A 2D sheet of MoSeTe (space group P-3m1) (4-layer stack) was studied in GLLB-SC, where its calculated band gap equals 0.73 eV. Na2HgSI (space group P4/mmm) was studied in r²SCAN, where its calculated band gap equals 0.00 eV. Ti4PdPt3SnSi3 (space group R3m) was studied in GGA-PBEsol, where its calculated band gap equals 0.83 eV. Within HSE06@PBE, a 2D sheet of alpha-GeSe (space group Pnma) (4-layer stack) is found to have a calculated band gap of 1.40 eV. Experimentally, GeSe (Pnma) has a band gap of 1.26 eV (nanostructure, 4 layers, diffuse reflectance). Bi4SeS3Cl4 (space group Pm) was studied in HSE06@PBE, where its calculated band gap equals 2.32 eV. A (110) surface slab of Na3Bi (approximately 13 Å thick, with Ag on the outermost Na sites) was studied in LDA, where its calculated band gap equals 0.00 eV. a Cs2NaBr3(11-20) slab (space group P-3m1) (9.5 Å thick layer) was studied in HSE06@PBE, where its calculated band gap equals 4.97 eV. Li2BiNbO6 (space group Amm2) was studied in r2SCANh, where its calculated band gap equals 1.56 eV. LiScTe2 (space group R3m) was studied in GGA-PBEsol, where its calculated band gap equals 1.26 eV. Within HSE06@PBE, a 2D sheet of WSeTe (space group P6_3mc) (2-layer stack) is found to have a calculated band gap of 1.27 eV. Within GGA-PBE, a TiSiO4(100) slab (space group Cmmm) (6.2 Å thick layer) is found to have a calculated band gap of 3.17 eV. Within PBE+D3(BJ), a 2D sheet of Pt2PBr (space group R3m) (2-layer stack) is found to have a calculated band gap of 0.18 eV. Within GGA-PBEsol, a PdPtGe2(100) slab (space group Pmn2_1) (3.6 Å thick layer) is found to have a calculated band gap of 0.00 eV. Within HSE03, SnGe2SSe2 (space group P3m1) (remark: doubtful: the gap is so narrow that the bands may be crossed or inverted) is found to have a calculated band gap of 0.04 eV. AlP (space group C2/m) was studied in HSE, where its calculated band gap equals 1.32 eV. When AlP (cubic, F-43m) is measured, the band gap is 2.42 eV. Within GGA-PBEsol, Rb2CdI4 (space group I4/mmm) is found to have a calculated band gap of 1.63 eV. a zincblende AlSb(110) slab (8.7 Å thick layer) was studied in HSE06@PBE, where its calculated band gap equals 1.23 eV. When bulk AlSb (cubic, F-43m) is measured, the band gap is 1.62 eV (298 K). a Rh2O3(II)-type Al2O3(100) slab (3.5 Å thick layer) was studied in r²SCAN, where its calculated band gap equals 3.64 eV. When bulk Al2O3 (R-3c) is measured, the band gap is 8.8 eV. ordered Mg0.5Cd0.5Ga2O4 (space group F-43m) was studied in HSE, where its calculated band gap equals 4.00 eV. Within WC, VW2Si6 (space group Immm) is found to have a calculated band gap of 0.00 eV. a NaZnSb(100) slab (space group P4/nmm) (8.8 Å thick layer) was studied in WC, where its calculated band gap equals 0.29 eV. Within WC, an orthorhombic PtGe(010) slab (5.6 Å thick layer) is found to have a calculated band gap of 0.00 eV. Experiment gives bulk PtGe (B31, Pnma) a band gap of 0 eV (a metal, no gap). Within HSE06@PBE, the (0001) surface of alpha-quartz SiO2 (space group P3121) (5.5 Å film) is found to have a calculated band gap of 5.31 eV. Measurements on bulk SiO2 (quartz, P3121) find a band gap of 9.0 eV (approximate). TlSrI3 (space group Cmcm) was studied in HSE06@PBE, where its calculated band gap equals 4.11 eV. The (110) surface of LiGaO2 (space group P4/mmm) (6.4 Å film) was studied in HSE06@PBE, where its calculated band gap equals 2.01 eV. In the lab, bulk LiGaO2 (Pna21) shows a band gap of 5.2 eV. Within GGA-PBE, AlBAsSb (space group R3m) is found to have a calculated band gap of 0.74 eV. Within r²SCAN, ScInGa2Al4P8 (space group Pm) is found to have a calculated band gap of 1.39 eV. A sheet of MoO3-II (space group P21/m) (1 layer) was studied in HSE06@PBE, where its calculated band gap equals 3.23 eV. Measurements on bulk MoO3 (Pnma) find an optical gap of 3.05 eV. NbMoW2Se8 (space group Pmm2) was studied in rSCAN, where its calculated band gap equals 0.00 eV. wurtzite GaN (space group P6_3mc) was studied in PBE0@PBE, where its calculated band gap equals 3.85 eV. Measurements on GaN (P63mc) find a band gap of 3.4 eV (2H). a VCoSi(010) slab (space group Pnma) (7.0 Å thick layer) was studied in LDA, where its calculated band gap equals 0.00 eV. Within LDA, a C54 TiGe2(010) slab (space group Fddd) (10.8 Å thick layer) is found to have a calculated band gap of 0.00 eV. When bulk TiGe2 (Fddd) is measured, the band gap is 0 eV (metallic, no gap).